crystal & space group & experiment & functional & volume [Å3/atom] \\
\hline
NiV2O6 & C2/c & NiV2O6 (P-1): volume = 10.88 Å³/atom (diffraction) & r2SCAN+U & 13 \\
Ba3Y2WO9 & P-3m1 & - & r²SCAN & 16 \\
As$_{2}$BaCa$_{2}$ & P$\bar{3}$m1 & - & r2SCAN+rVV10 & 32 \\
chalcopyrite Ga2AsP & I-42d & - & r²SCAN & 21 \\
AgB$_{4}$FO$_{6}$ & C2 & - & r2SCAN+rVV10 & 11 \\
RbS$_{2}$Y & R$\bar{3}$m & volume = 26.95 Å³/atom (302 K, diffraction) & r2SCAN+rVV10 & 27 \\
Br$_{2}$CeCs$_{2}$I$_{4}$ & C2/m & - & r2SCAN+rVV10 & 43 \\
AgCuIn2Te2Se2 & C2 & - & r2SCAN+rVV10 & 29 \\
AgAlGeTe$_{4}$ & I$\bar{4}$ & - & r2SCAN+rVV10 & 31 \\
NaAgF4 & I4/mcm & volume = 13.50 Å³/atom (diffraction) & r²SCAN & 13 \\
Chevrel-phase Mo$_{3}$Te$_{4}$ & - & volume = 24.94 Å³/atom (293 K, diffraction) & r²SCAN & 26 \\
monoclinic CdSO₄·H₂O & P2₁/c, No. 14 & - & r²SCAN & 11 \\
HKNO$_{2}$P & R$\bar{3}$ & - & r²SCAN & 13 \\
niobium dioxide (NbO$_{2}$) & P$\bar{1}$ & NbO2 (I41/a): volume = 11.69 Å³/atom (diffraction) & r²SCAN & 13 \\
olivine AsLiMgO$_{4}$ & - & - & r²SCAN & 11 \\
Ag$_{3}$CsS$_{2}$ & C2/m & volume = 24.09 Å³/atom (diffraction) & r²SCAN & 24 \\
Ga2HfF6 & P42/mnm & - & r2SCAN+rVV10 & 18 \\
AuIrSe2 & R-3m & - & r²SCAN & 22 \\
Bi$_{2}$IO$_{4}$Yb & P4/mmm & volume = 17.92 Å³/atom (diffraction) & r²SCAN & 18 \\
ordered Sr$_{0.75}$Ca$_{0.25}$HfO$_{3}$ & Pm & - & r²SCAN & 13 \\
orthorhombic potassium calcium fluoride & Pnma & - & r²SCAN & 17 \\
O$_{6}$ScV$_{2}$ & Cm & - & r2SCAN+U & 11 \\
dipotassium cyanurate (K$_{2}$C$_{3}$O$_{3}$N$_{3}$H) & Cmcm & volume = 12.28 Å³/atom (150 K, diffraction) & r²SCAN & 12 \\
BeS$_{5}$Zn$_{4}$ & I$\bar{4}$m2 & - & r²SCAN & 18 \\
In2V2O7 & Fd-3m & - & r2SCAN+U & 11 \\
strontium hexafluorozirconate (SrZrF$_{6}$) & Cmme & - & r²SCAN & 14 \\
wurtzite Ge$_{0.5}$Si$_{0.5}$ & - & - & r²SCAN & 21 \\
FeO$_{11}$P$_{3}$Si & R$\bar{3}$c & volume = 12.10 Å³/atom (diffraction) & r2SCAN+U & 12 \\
O$_{6}$RbScSe$_{2}$ & P6$_{3}$mc & volume = 16.57 Å³/atom (298 K, diffraction) & r²SCAN & 17 \\
Ba(OH)Br·2H2O & P4/nmm & volume = 12.17 Å³/atom (diffraction) & r2SCAN+rVV10 & 12 \\
AlF$_{9}$Sc$_{2}$ & P$\bar{3}$m1 & - & r²SCAN & 15 \\
Cs2AgInCl6 double perovskite & Fm-3m & volume = 28.68 Å³/atom (213 K, diffraction) & r2SCAN+rVV10 & 28 \\